Within evGW0@PBEsol, triclinic Al2IClBr4 [No. 1] is found to have a computed direct band gap of 5.470 eV.
Within SG4, orthorhombic Be3CdSe2Te2 [No. 42] is found to have a formation enthalpy of -0.44 eV/atom.
CaMgAu2Si [I-4m2] was studied in r2SCAN, where its density of states within about 0.2 eV of the Fermi energy equals 0.489 states/eV per atom, its orientationally averaged unscreened plasma frequency equals 5.398 eV, its free-carrier plasma energy in the ab plane equals 5.372 eV, its Drude plasma energy ħω_p along the c axis equals 5.450 eV, its mean ρ0 × λ over crystal directions equals 12.05 10⁻¹⁶ Ω m² and its basal-plane ρλ equals 11.54 10⁻¹⁶ Ω m².
Within r2SCAN, tetragonal GaAl2P3 (gallium aluminum phosphide) [No. 119] (under uniaxial strain of -1.2% in the [001] direction) is found to have a computed direct band gap of 2.052 eV.
CdI2-type SiS2 [No. 164] was studied in B3PW91, where its computed bandgap equals 2.64 eV.
BeZn2S3 [Imm2] was studied in PBEsol (remark: without LO-TO splitting), where its top zone-centre optical mode equals 545 1/cm.
Within PBEsol, tetragonal Ir-Ag compound Ir5Ag [No. 123] is found to have a density of states within about 0.4 eV of the Fermi energy of 0.914 states/eV per atom and a maximum zone-centre phonon frequency ω_max of the modelled cell of 210.0 1/cm.
Within HISS, tetragonal Sr-Au-Zn-Sn compound SrAuZn2Sn [No. 107] is found to have a volume of 22.9 Å³ per atom.
rhombohedral CdHgZn5Te7 (cadmium mercury zinc telluride) [No. 160] was studied in PBEsol, where its directionally averaged hole effective mass (harmonic mean) equals 0.173 mₑ.
Zr2Co [I4/mcm] was studied in r2SCAN, where its volume equals 18.4 Å³ per atom. In the lab, it shows a volume of 18.62 Å³/atom (diffraction).
trigonal Nb-W-Ta compound Nb2W3Ta4 [No. 164] was studied in r2SCAN, where its density of states within about 0.2 eV of the Fermi energy equals 0.901 states/eV per atom.
Within OFR2, RuWCN [Pmn21] (remark: doubtful: it includes the strain energy of another functional's geometry) is found to have a formation enthalpy of -0.02 eV/atom.